First-principles data

crystal & space group & case & method & remark & result & experiment \\
\hline
Mg2Mn2Te3Se & Fmm2 & - & HSE & not the ground state & largest spin moment on one atom 4.488 μB & - \\
SrCuNiF6 & C2 & neutral Cu interstitial, 27-atom cell & LC-ωPBE & doubtful & theoretical widest gap near the Fermi level 5.480 eV & - \\
Ru3Co & P6_3/mmc & (10-10) face, 13.7 Å thin film & GGA-PBEsol & - & net magnetic moment 0.15 μB per atom & - \\
LaTaN2O & Fmm2 & As atom occupying a N lattice site (As_N) (6-fold site), 1 out of 16 & HSEsol & - & theoretical widest gap near the Fermi level 1.469 eV; theoretical gap between filled and empty levels 1.469 eV & undoped LaTaN2O (alloy, C2/m): band gap 1.9 eV (optical measurement) \\
Lu2Ge2O7 (lutetium digermanate) & C2/m & neutral vacant Ge site (Va_Ge), 33-atom simulation cell & r²SCAN & - & mean outward shift of the defect site's first shell of neighbours 0.143 Å; largest shift of a host atom 0.453 Å & - \\
Y4Au3Zn & P4/mmm & - & r²SCAN & - & volume 22.9 Å³ per atom & - \\
MgZn2SSe2 & Cm & As atom occupying a Se lattice site (As_Se) (site 3 of 4), 1 out of 8 & r2SCAN+D4 & doubtful: the moment doesn't fit the electron count, so bands are partly filled on this k-mesh & net spin moment of the cell 0.777 μB; largest spin moment on one atom 0.231 μB & - \\
LiTiAlGa & Pmm2 & - & r2SCAN-L & - & density of states within about 0.4 eV of the Fermi level 0.392 states/eV per atom & - \\